Computed values

Au5 Cu4 Ge1(101) in P4/mmm, d_slab = 12.2 Å
functional: r2SCAN meta-GGA
electronic DOS in a window of about ±0.2 eV centered on the Fermi energy: 0.283 states/eV per atom

NbCoSi in F-43m
functional: HSE06 hybrid DFT
G_H: 124.6 GPa
Hill-averaged Young's modulus: 313.6 GPa
elastic constant C11: 386.6 GPa
elastic constant C12: 131.8 GPa
elastic constant C44: 122.7 GPa
polycrystalline Poisson's ratio ν (Hill average): 0.259

Al1 Co1 Cu3(110) in I4mm, d_slab = 7.5 Å
functional: DFT-LDA
remark: doubtful: it includes the strain energy of another functional's geometry
E_surf: 1.9 J/m2

Ge1 In2 N4 Zn1(100) in I-42m, d_slab = 11.9 Å
functional: HSE06 hybrid DFT
electron affinity χ: 6.0 eV

Al7 Ni1 in Fm-3m, Si on the Al site (next to 12 Al), substituted fraction x = 1/28
functional: MS-PBEl
electronic DOS in a window of about ±0.4 eV centered on the Fermi energy: 0.404 states/eV per atom

γ-Si3N4 in Fd-3m, Sb substituting for Si (4-fold site), 16.7% Sb
functional: HSE06 hybrid DFT
calculated largest gap near E_F: 3.339 eV
calculated HOMO-LUMO gap: 0.000 eV
experiment: undoped Si3N4 (cubic spinel, Fd-3m): band gap 4.8 eV (powder, soft X-ray absorption and emission spectroscopy)

C3 Si1 V4 in P63/mmc, Ta on the vanadium site (6-fold site), Ta doping level: 12.5%
functional: r2SCAN meta-GGA
lattice parameter a: 2.972 Å
unit cell dimension c: 21.79 Å
average distance from the dopant site to its 6 nearest neighbors: 2.185 Å
per-atom volume change ΔV/V_0: 3.406 %

iron germanium telluride in P63/mmc
functional: N12
electronic DOS in a window of about ±0.4 eV centered on the Fermi energy: 0.910 states/eV per atom
spin polarization ratio near the Fermi energy: -28.46 %
largest atomic spin magnetic moment: 2.369 Bohr magnetons
experiment: ordered moment 1.625 μB (for Fe, saturation moment per Fe at 0 K)